crystal & symmetry & functional & atomic volume [Å³ per atom] & experimental value \\
\hline
Mg$_{5}$O$_{15}$Ta$_{4}$ & P1 & r2SCAN & 11.1 & - \\
Cd$_{15}$InPTe$_{31}$Zn$_{16}$ & Cm & HSEsol & 30.6 & - \\
Mn$_{2}$Si & I4/mmm & r2SCAN & 12.0 & - \\
InLiMg$_{2}$Te$_{4}$ & I-4 & HSE06+D3 & 31.5 & - \\
AgMn$_{2}$Ru & P4/mmm & r2SCAN & 14.9 & - \\
Nb$_{2}$PSe$_{2}$ & P6$_{3}$/mmc & PBEsol & 18.6 & - \\
Al$_{3}$Ga$_{5}$O$_{14}$Pt & P1 & r2SCAN & 9.5 & - \\
AuInO2 & C2/m & r2SCAN & 14.8 & - \\
Ge$_{2}$Hf$_{2}$NiPS & P4/nmm & r2SCAN & 16.0 & - \\
Ni4ZnAl2Ge & I4/mmm & r2SCAN & 11.8 & - \\
CaNb$_{2}$O$_{4}$ & Pnma & r2SCAN & 11.4 & CaNb2O4 (Pbcm): volume = 12.55 Å³/atom (diffraction) \\
Cs$_{3}$S$_{4}$Sb & Pnma & r2SCAN & 37.3 & volume = 36.21 Å³/atom (298 K, diffraction) \\